Compound	Symmetry	System	lab value	Method	Mean atomic volume [Å3/atom]
orthorhombic AuFeMg	Amm2	at 5 gigapascals	-	r2SCAN	15.3
orthorhombic Co2Ni2PdPt3	Pmm2	(100) in-plane biaxial strain of -3%	-	MACE-MPA-0 (machine-learned potential)	13.2
tetragonal NbRu6Ta	P4/mmm	(100) in-plane biaxial strain of +0.75%	-	PBEsol	14.4
cubic CaKNbO6W	F-43m	-	-	PET-OMAD-S (machine-learned potential)	12.4
orthorhombic AgCo2Ni	Pmm2	-	-	PBEsol	12.0
rhombohedral Al2Ga5O12Y	R3	-	-	MACE-MPA-0 (machine-learned potential)	10.2
beta-Si3N4	P63/m	started as P63/m	volume 10.39 Å³/atom (150 K, diffraction)	PET-MAD-S 1.6+D3(BJ) (machine-learned potential)	10.3
cubic Mg3Na2Te4	P-43m	-	-	PET-OMAD-S (machine-learned potential)	33.4
monoclinic B4Co2FeNi	Pm	uniaxially strained by +2% along [010]	-	PET-OMat-S (machine-learned potential)	7.9
cubic SSe3Zn4	P-43m	-	-	PBEsol	21.6
tetragonal CNZr2	P4/mmm	-	-	PBE	12.6
orthorhombic HfSe4Ti	Cmmm	uniaxially strained by +3% along [100]	-	PBEsol	24.1
rhombohedral SbScSeTe2	R3m	-	-	optB88-vdW	29.5
tetragonal GeN8Si5	I-4	uniaxially strained by -1% along [110]	-	GFN1-xTB (tight binding)	10.6
hexagonal HfN2Zr	P-6m2	-	-	RPBE	12.1
Ge7Sn	P3m1	-	-	GFN1-xTB (tight binding)	25.2
CsCl-type AlIr	-	-	-	vdW-DF-cx	13.6
cubic FeSbV	F-43m	-	-	MS2	15.7
hexagonal B2NP	P-6m2	-	-	rev-vdW-DF2	12.3
Mo5B2Si	I4/mcm	at 15 GPa	Mo5B2Si (I4/mcm) at ambient pressure: volume 12.46 Å³/atom (diffraction)	PBEsol	11.8
tetragonal Cu2TaZr	P4mm	-	-	EAM (force field)	15.4
hexagonal NiS	-	(0001) in-plane biaxial strain of +2.4%	unstrained NiS (P63/mmc): volume 13.71 Å³/atom (300 K, diffraction)	r2SCAN	13.5
berlinite-type GaO4P	-	-	volume 12.74 Å³/atom (293 K, diffraction)	PBE+D4	12.6
orthorhombic Al2O5Ti	Cmc2_1	uniaxially strained by +3% along [010]	-	PET-MAD-S 1.6 (machine-learned potential)	10.4
tetragonal GeSc2Se2Te2	I-4m2	-	-	r2SCAN	26.6
Pt	-	-	volume 15.09 Å³/atom (diffraction)	LDA	14.7
hexagonal BN	-	(0001) in-plane biaxial strain of +1%	unstrained BN (P63/mmc): volume 9.04 Å³/atom (diffraction)	LDA	8.9
orthorhombic HfN3TiZr	Imm2	(001) in-plane biaxial strain of -0.8%	-	PET-MAD-S 1.6 (machine-learned potential)	11.1
La2RuAlO6	I4/m	-1% biaxial strain in the (001) plane	-	SevenNet-0 (machine-learned potential)	11.9
LaTiNO2	I212121	-	-	PBEsol	12.1
orthorhombic BaCaHf2O6	Amm2	-	-	revPBE	14.6
Ga4Al3As7	Cm	Cm order with 43% unlike pairs	-	PBE	23.8